Calculated properties

| compound | symmetry | system | method | remark | average volume per atom [Å^3/atom] | measured |
|---|---|---|---|---|---|---|
| Mn6NiBi2 | #189 | under biaxial strain of -3% in the (10-10) plane | HSE03 | - | 20 | - |
| CaRh3Ge2 | P6/mmm | -1% uniaxial strain along [0001] | HSE06 hybrid DFT | - | 17 | - |
| ordered LuSe0.25S0.75 | #65 | - | PET-OMAD-S (machine-learned potential) | - | 20 | - |
| ordered CaSn0.5Si0.5P2 | #82 | - | PET-OMAD-S (machine-learned potential) | - | 23 | - |
| TiNbCd8 | #83 | - | r2SCAN meta-GGA | doubtful | 21 | - |
| Nb2MoIr3Co6 | #47 | - | PET-OMat-S (machine-learned potential) | - | 13 | - |
| C16H11IO | #1 | P = 1 GPa | rVV10 | - | 10 | - |
| Co8NiPd | #156 | - | DFT (PBEsol) | - | 11 | - |
| WTi2S2Se4 | P3m1 | -3% biaxial strain in the (0001) plane | r2SCAN+D3(BJ) | - | 20 | - |
| Nb3Co2NiSi3 | #156 | - | DFT (PBEsol) | - | 15 | - |
| V2Cr4C3N3 | #156 | - | DFT (PBEsol) | - | 8 | - |
| Mn3Cu2IrSi6 | #12 | - | r2SCAN meta-GGA | - | 11 | - |
| Sc4SnPTe2 | P2/m | - | MACE-MPA-0 (machine-learned potential) | - | 24 | - |
| Ta2O5 | #55 | - | DFT (PBEsol) | - | 17 | Ta2O5 (Pmmm): volume = 12.73 Å³/atom (diffraction) |
| K2ZrBr5Cl | I4mm | - | r2SCAN meta-GGA | - | 33 | - |
| CuAg3Si2Se6 | #1 | P = 4 GPa | PET-OMat-S (machine-learned potential) | - | 22 | - |
| Cd4SnSe2Te3 | R-3m | - | r2SCAN meta-GGA | - | 27 | - |
| TiO2 | #62 | - | DFT (PBEsol) | - | 16 | TiO2 (P42/mnm): volume = 10.41 Å³/atom (diffraction) |
| InGa6As7 | #160 | under biaxial strain of -0.8% in the (0001) plane | PET-MAD-S 1.6 (machine-learned potential) | - | 23 | - |
| Cd4HgZnTe6 | #156 | ε_[0001] = +1%, uniaxial | r2SCAN meta-GGA | - | 34 | - |
| Ti3C2Si | #194 | P = 1.5 GPa | HSE06 hybrid DFT | - | 12 | Ti3C2Si (P63/mmc) at ambient pressure: volume = 11.89 Å³/atom (diffraction) |
| ScBN2 | #12 | - | r2SCAN+rVV10 | - | 9 | - |
| Ba3Pd2Ag2 | #71 | - | PET-OMat-S (machine-learned potential) | - | 31 | - |
| BaSrHfS4 | #65 | under biaxial strain of +1% in the (001) plane | DFT (PBEsol) | - | 26 | - |
| V4Nb3 | #166 | - | r2SCAN meta-GGA | - | 15 | - |
| LaSe5 | #63 | - | r2SCAN+D3(BJ) | - | 29 | - |
| NbSn2S2Se4 | #156 | under biaxial strain of +2.4% in the (0001) plane | r2SCAN+D3(BJ) | - | 24 | - |
| TiMo3As8 | #6 | - | DFT (PBEsol) | - | 16 | - |
| Ga4NP3 | #156 | - | DFT (PBEsol) | - | 18 | - |
| LiAg2SbSe4 | #111 | - | WC | - | 33 | - |
| BaRu2SbP | #107 | - | r2SCAN meta-GGA | - | 22 | - |
| cotunnite (PbCl2) | - | - | HSE06 hybrid DFT | - | 28 | volume = 25.91 Å³/atom (diffraction) |